Simulation summary

- SnSiSSe3 [P3m1]: RPBE (remark: doubtful: the gap is so narrow that the bands may be crossed or inverted) calculated minimum direct band gap 0.650 eV
- alpha-LiAlO2 [R-3m], +1% uniaxial strain along [0001]: HSE06@PBE calculated minimum direct band gap 8.322 eV
- Ti3SnC4 (titanium tin carbide) [#215]: hybrid DFT (HSE06) calculated minimum direct band gap 2.339 eV
- GeSiO4 [P-421m]: HSE06@PBE calculated minimum direct band gap 4.958 eV
- In5GaSe6, sheet, +1.5% biaxial strain in its plane: PBE0@PBE calculated minimum direct band gap 2.648 eV
- β-Sn3N4 [P63/m]: DFT (PBE) (remark: doubtful: the gap is so narrow that the bands may be crossed or inverted) calculated minimum direct band gap 0.141 eV [observed: Sn3N4 (γ, spinel, Fd-3m): band gap 1.55 eV]
- Pb3SeTe2 [#187]: HSE06@PBE calculated minimum direct band gap 0.852 eV
- ordered W0.75Mo0.25S2 [#187], uniaxial strain ε = +2.4% along [0001]: GFN1-xTB (tight binding) calculated minimum direct band gap 0.991 eV [observed: W0.75Mo0.25S2 (alloy, P63/mmc): band gap 2.27 eV (1 layer, 300 K, scanning tunnelling spectroscopy)]